First-principles data

Crystal; Symmetry; Case; Method; Remark; Magnetic moment [Bohr magnetons per atom]; observed
CuAlGaO4; Imma; -; PBEsol+D3; -; 0.14; -
Fe2Co3Ge; P-3m1; -2% uniaxial strain along [0001]; rev-vdW-DF2; -; 1.64; -
FeIr7; Fm-3m; at 10 GPa; HISS; not the ground state; 0.65; -
Fe2CoGe; P4/mmm; -0.5% biaxial strain in the (100) plane; GGA-PBEsol; -; 1.27; unstrained Fe2CoGe (F-43m): saturation moment per atom 1.35 μB (polycrystal, 5 K, SQUID magnetometry at 5 T)
K2TaRuO6; Fm-3m; -; r²SCAN; -; 0.29; -
AgNi2AlO4; I-42m; +2.4% biaxial strain in the (110) plane; BEEF-vdW; -; 0.50; -
NbCo2Ni; P4/mmm; -; r²SCAN+rVV10; -; 0.22; -
CdMn2NAs; Cmcm; -; HSE; -; 0.00; -
ZrFe3Co2; Imm2; -; r²SCAN+rVV10; -; 1.76; -
La3YCo4; Imm2; -; GGA-PBEsol; -; 0.25; -
RbOsF6; R-3; on the lattice of KOsF6; MS0; -; 0.38; -
DyTi2Co2; I4/mmm; -1.5% uniaxial strain along [100]; GGA-PBEsol; -; 0.97; -